Computed values

| Compound | Symmetry | Case | Theory | Remark | Result | expt. |
|---|---|---|---|---|---|---|
| AlB4N4P | R3m | - | PET-OMat-S (machine-learned potential) | - | elastic constant C44 150.8 GPa; Poisson's ratio (Hill average) 0.226; Vickers hardness (empirical estimate) 24.95 GPa; longitudinal speed of sound in a polycrystal 11.93 km/s; transverse speed of sound in a polycrystal 7.100 km/s; elastic Debye temperature 1172 K | - |
| infinite-layer SrCuO2 | P4/mmm | under biaxial strain of -1.6% in the (001) plane | LAK | - | density of states within about 0.2 eV of the Fermi level 0.165 states/eV per atom; mean Fermi velocity 7.120 10⁵ m/s | - |
| ReIr5 | Cmmm | - | HSEsol | - | volume 13.8 Å³ per atom | - |
| HfAsBi | P4/nmm | - | PET-MAD-S 1.6 (machine-learned potential) | - | shear modulus (Hill average) 14.00 GPa; Young's modulus (Hill average) 39.90 GPa; elastic constant C11 131.9 GPa; elastic constant C12 103.9 GPa; elastic constant C13 48.85 GPa; elastic constant C33 139.4 GPa | - |
| Ag3Sb11 | Cm | - | r²SCAN+rVV10 | - | mean electron effective mass 0.30 electron masses | - |
| polar orthorhombic zirconia | - | under biaxial strain of +0.5% in the (010) plane | DFT (r2SCAN) | - | lattice constant a 5.313 Å; lattice constant b 5.055 Å; lattice constant c 5.123 Å; density 5.948 g/cm³; mean distance to the nearest neighbour 2.067 Å; shortest distance from O to its first shell of neighbours 2.036 Å | ZrO2 (Pca21): a = 5.26, b = 5.068, c = 5.077 Å (diffraction, on the paper's own axes); unstrained ZrO2 (phase not stated): density 5.68 g/cm³ (powder, 298 K) |
| In4GaPAs4 | Imm2 | -0.8% uniaxial strain along [010] | DFT-PBEsol | - | volume 26.4 Å³ per atom | - |
| TiNiSi4 | R-3m | +1.5% uniaxial strain parallel to [11-20] | DFT-PBEsol | - | lowest optical phonon at the zone centre (negative if imaginary) 149.2 cm⁻¹ | - |
| PbAg2SiSTe3 | Cm | - | hybrid DFT (HSE06) | - | formation energy -0.28 eV per atom | - |
| Fr2LiScBr2Cl4 | I4/mmm | - | PET-MAD-S 1.6 (machine-learned potential) | - | formation energy -2.29 eV per atom | - |
| Ag2HfBr4Cl2 | C2/m | - | HSE06+D3 | - | calculated band gap 3.47 eV | - |
| SnGeSe3 | P21/c | - | DFT (LDA) | doubtful: it includes the strain energy of another functional's geometry | formation energy -0.29 eV per atom | - |
| Cd3Mg3S4Te2 | P3m1 | - | hybrid DFT (HSE06) | - | calculated band gap 1.52 eV | - |
| Nb4InAlC2 | P-6m2 | - | WC | doubtful: it includes the strain energy of another functional's geometry | formation energy -0.55 eV per atom | - |
| HgS | Pmmn | - | DFT-PBEsol | - | bulk modulus 43 GPa | HgS (cinnabar, P3121): bulk modulus 19.4 GPa (diamond-anvil powder XRD) |
| Mn2InAl | P4/mmm | - | DFT (r2SCAN) | doubtful | bulk modulus 77 GPa | - |